Computed values

Crystal & Space group & Case & Functional & Remark & Result & measured \\
\hline
trigonal ordered Cd$_{0.5}$Hg$_{0.5}$S$_{0.5}$Te$_{0.5}$ & P3m1 & neutral tellurium antisite on the sulfur site, 36-atom supercell & PBE+D3(BJ) & - & computed E$_{LUMO}$ − E$_{HOMO}$ 0.000 eV & - \\
tetragonal ordered Hf$_{0.5}$Zr$_{0.5}$O$_2$ & P$\bar{4}$m2 & neutral zirconium vacancy, 24-atom supercell & HSE06@PBE & - & computed max. energy gap near E$_F$ 3.230 eV; computed E$_{LUMO}$ − E$_{HOMO}$ 1.588 eV; total spin moment m$_s$ of the cell 4 μ_B; max. atomic spin moment m$_s$ 0.408 μ_B & - \\
GeSSe & - & free-standing 2D crystal & HSE06@PBE & doubtful & E$_{vac}$ − E$_{CBM}$ 5.39 eV & - \\
orthorhombic Ge$_2$N$_2$O & Cmc2$_1$ & - & MACE-MPA-0+D3(BJ) (machine-learned potential) & - & arithmetic mean of the Voigt and Reuss shear moduli 51.72 GPa; Young's modulus (Voigt–Reuss–Hill average) 129.1 GPa & - \\
tetragonal MnFeGe$_4$ & I422 & (100) surface plane, slab thickness = 5.8 Å & DFT-PBEsol & - & work function 4.39 eV & - \\
orthorhombic TiTaAl$_2$ & Pmmm & (110) surface plane, slab thickness = 9.3 Å & DFT-r2SCAN & - & mean density of states in a window of roughly ±0.2 eV centred on E$_F$ 0.798 states/eV per atom & - \\
CoNiCu & P3m1 & (11-20) surface, 3.7 Å film & DFT-PBEsol & - & average nearest-neighbour interatomic distance 2.336 Å; slab thickness between the outermost nuclei 2.451 Å; separation of the closest pair of atoms 2.169 Å & - \\
orthorhombic Cs$_2$SnBr$_2$I$_4$ & Imm2 & (110) surface plane, slab thickness = 19.8 Å & HSE06@PBE & - & computed E$_g$ (direct) 1.211 eV & Cs2SnBr2I4 (alloy, Fm-3m): band gap 1.4 eV (film, from diffuse reflectance spectra) \\
hexagonal TaMoC$_2$ & P$\bar{6}$m2 & - & DFT-PBEsol & - & mean density of states in a window of roughly ±0.4 eV centred on E$_F$ 0.506 states/eV per atom & - \\
tetragonal Co$_2$NiAl & I4/mmm & substitutional cadmium impurity at the aluminum site, 20% Cd-doped & DFT-PBEsol & - & mean density of states in a window of roughly ±0.4 eV centred on E$_F$ 1.189 states/eV per atom; spin polarization near E$_F$ -64.43 %; total spin moment m$_s$ of the cell 15.79 μ_B; max. atomic spin moment m$_s$ 1.414 μ_B & - \\
CdI2-type anhydrous magnesium chloride & - & free-standing 2D crystal, 1 monolayer & PBE0 & - & E$_{vac}$ − E$_{CBM}$ 1.52 eV & - \\
monoclinic ordered W$_{0.5}$Mo$_{0.5}$S$_{0.5}$Te$_{1.5}$ & Cm & - & DFT (LDA) & - & computed E$_g$ (direct) 0.933 eV & - \\
triclinic TiNbCN & P$\bar{1}$ & neutral titanium antisite on the niobium site, 32-atom supercell & DFT-r2SCAN & - & mean density of states in a window of roughly ±0.4 eV centred on E$_F$ 0.339 states/eV per atom & - \\
Zn2SeTe & P3m1 & (11-20) surface, 4.2 Å film & SevenNet-0 (machine-learned potential) & - & surface energy γ 0.15 J m-2 & - \\
tetragonal SrCo$_2$P$_2$ & I4/mmm & (101) surface plane, slab thickness = 10.6 Å & DFT-PBEsol & - & work function 4.44 eV & - \\
zinc-blende aluminium arsenide & - & (110) surface plane, slab thickness = 16.2 Å & HSE06@PBE & - & computed E$_g$ (direct) 2.252 eV & bulk AlAs (zincblende, F-43m): smallest direct gap 2.95 eV (300 K) \\